{"formula": "ZnNi3S4", "sg": "Pca21", "xc": "r2SCAN+rVV10", "volume [Å³/atom]": 15.9}
{"formula": "Mn2VSbTe2", "sg": "Cmcm", "xc": "r2SCAN+rVV10", "volume [Å³/atom]": 22.6}
{"formula": "MnSi2Bi", "sg": "P2/m", "xc": "r2SCAN+rVV10", "volume [Å³/atom]": 17.3}
{"formula": "Zn3GeO5", "sg": "R-3m", "xc": "r2SCAN meta-GGA", "volume [Å³/atom]": 10.3}
{"formula": "HfMnZn2", "sg": "R-3m", "xc": "r2SCAN meta-GGA", "volume [Å³/atom]": 15.7}
{"formula": "Fe2PdSn", "sg": "P3m1", "xc": "r2SCAN meta-GGA", "volume [Å³/atom]": 15.9}
{"formula": "β-tellurium trioxide", "xc": "r2SCANh", "volume [Å³/atom]": 11.4, "observed": "volume = 11.35 Å³/atom (diffraction)"}
{"formula": "Pt4Ge", "sg": "P-421c", "xc": "r2SCAN meta-GGA", "volume [Å³/atom]": 15.7}